| crystal | symmetry | case | functional | result | experimental value |
|---|---|---|---|---|---|
| MgCaSi | Pnma | (010)-oriented surface, 8.8 Å film | revPBE+D3(BJ) | EA 3.1 eV | - |
| SnO2 | Cmmm | titanium incorporated on the tin sublattice (TiSn) (site 2 of 2), under -2.4% of biaxial strain in the (110) plane, 1 in 8 | SevenNet-0+D3(BJ) (machine-learned potential) | substitutional energy -3.8 eV | - |
| Al4GaAs3Sb2 | R3m | (11-20)-oriented surface, 8.3 Å film | rSCAN | EA 4.2 eV | - |
| Ga3P2As | P3m1 | neutral gallium vacancy (VGa) (next to 4 P), 24-atom cell | PBE | calculated largest gap near EF 0.708 eV; calculated HOMO-LUMO gap 0.000 eV | - |
| Cs2BrCl | P4/mmm | - | GW (G0W0 from PBE) | calculated VBM–CBM gap 7.2 eV | - |
| diamond cubic Si | - | substitutional phosphorus atom (PSi), 6.25% P | AM05 | calculated HOMO-LUMO gap 0.000 eV | - |
| Ni2Pt2SiGe3 | Pm | zinc incorporated on the platinum sublattice (ZnPt) (next to 5 Ge, 4 Ni and 1 Si), 1 in 8 | r2SCAN | substitutional energy 2.0 eV | - |
| α-KH2N | - | - | MACE-MPA-0+D3(BJ) (machine-learned potential) | formation energy from the elements -0.5 eV/atom | formation enthalpy -129 kJ/mol (298 K) |